First-principles data

| compound | space group | case | theory | volume per atom [Å^3/atom] | experiment |
|---|---|---|---|---|---|
| K4BiSbO5 | #38 | - | MACE-MPA-0 (machine-learned potential) | 23 | - |
| Ga2NP | Pm | +2% biaxial strain in the (100) plane | r2SCAN | 16 | - |
| Ga2AlBP4 | #6 | -3% biaxial strain in the (001) plane | PBEsol | 17 | - |
| YBi2O4Br | #123 | - | MACE-MPA-0 (machine-learned potential) | 18 | volume = 17.10 Å³/atom (diffraction) |
| LiNiGe | #62 | - | PBE | 14 | - |
| SnGe2Si3N8 | #6 | +2.4% biaxial strain in the (001) plane | PBEsol | 12 | - |
| RuNi6Al | #123 | - | SevenNet-0 (machine-learned potential) | 11 | - |
| monoclinic ZrO2 | #14 | -2% uniaxial strain along [001] | rigid-ion Morse (force field) | 12 | unstrained ZrO2 (P21/c): volume = 11.72 Å³/atom (diffraction) |